Computed values

PBEsol predicts that C16 NiZr2 (using the Zr2Si cell parameters) has a D(E) averaged from about 0.2 eV below to about 0.2 eV above EF of 1.122 states/eV per atom, a ħω_p (directional average) of 3.001 eV, a bare in-plane plasma frequency ωp,ab of 3.107 eV, a Drude ħω_p (c-axis component) of 2.778 eV, an orientation-averaged ρλ product of 13.82 10⁻¹⁶ Ω m² and an ab-plane ρ × λ of 13.67 10⁻¹⁶ Ω m².

PBEsol gives B1 strontium telluride (-1.2% equibiaxial strain in (110)) a volume per atom of 35.5 Å³ per atom.

PBEsol predicts that hexagonal Laves phase Os2Y has a volume per atom of 17.5 Å³ per atom.

r2SCAN predicts that rock-salt rubidium iodide (space group Fm-3m) has a calculated energy gap of 4.44 eV. Experiment gives it a band gap of 6.1 eV (rocksalt).

r2SCAN predicts that copper (-1.5% equibiaxial strain in (001)) has a 300 K lattice-scattering resistivity in the basal plane of 1.671 μΩ·cm, a 300 K lattice-scattering resistivity along c of 1.662 μΩ·cm, a total EPC strength λ of 0.124 and a conduction-electron mean free path at 300 K of 40.47 nm. In the lab, unstrained Cu (Fm-3m) shows a resistivity of 1.67 μΩ cm (293 K, bulk) and an electron–phonon coupling constant of 0.08 (femtosecond pump-probe reflectivity). In the lab, unstrained Cu (fcc, Fm-3m) shows a resistivity of 1.7 μΩ cm (293 K).

PBE gives CuTi (space group Pmma) a magnetization M of 0.00 μB/atom.

PBEsol on HSE06 bands + spin-orbit coupling predicts that AlBNP (space group R3m) (+1.5% shear strain between [1-100] and [0001]) (remark: doubtful) has a 300 K hole mobility μp, avg. over crystal directions of 167.0 cm² V⁻¹ s⁻¹.

AM05+SOC gives theta-tantalum nitride (uniaxial [1-100] strain of +2.25%) a D(E) averaged from about 0.2 eV below to about 0.2 eV above EF of 0.026 states/eV per atom.

PET-OMAD-S (machine-learned potential) gives Al3NAs2 (space group I-4m2) (remark: without LO-TO splitting) a highest phonon wavenumber at q = 0 (without LO–TO splitting) of 479 cm-1.

LDA predicts that Cd2HgS3 (space group Imm2) has a calculated energy gap of 0.32 eV.

LDA gives AlIn2As3 (space group I-4m2) (using the In2AlP3 cell parameters) a calculated energy gap of 0.91 eV.

PBE predicts that zircon-type lutetium phosphate (space group I41/amd) has a volume per atom of 11.9 Å³ per atom. Experiment gives it a volume of 11.45 Å³/atom (diffraction).